DFT results

At the DFT (PBE) level, V2PBr in Amm2 shows a density of states within about 0.4 eV of the Fermi level of 0.640 states/eV per atom and a largest spin moment on one atom of 1.583 μB.
According to rVV10, TiS2 in No. 194 (uniaxially strained by -1% along [0001]) has a volume of 19 Å³ per atom. Experimentally, unstrained TiS2 (C2/m) has a volume of 39.12 Å³/atom (diffraction).
According to DFT (PBEsol), InWO3 in No. 221 (initial space group: Pm-3m) has a lattice constant a of 3.961 Å, a density of 9.260 g/cm³, a mean distance to the nearest neighbour of 2.145 Å and a shortest distance from W to another atom of 1.981 Å.
According to PBE+D3(BJ), ordered Mg0.75Zn0.25O in No. 166 (+1% strain along the [0001] axis, no transverse cell relaxation) has a calculated smallest direct gap of 3.256 eV.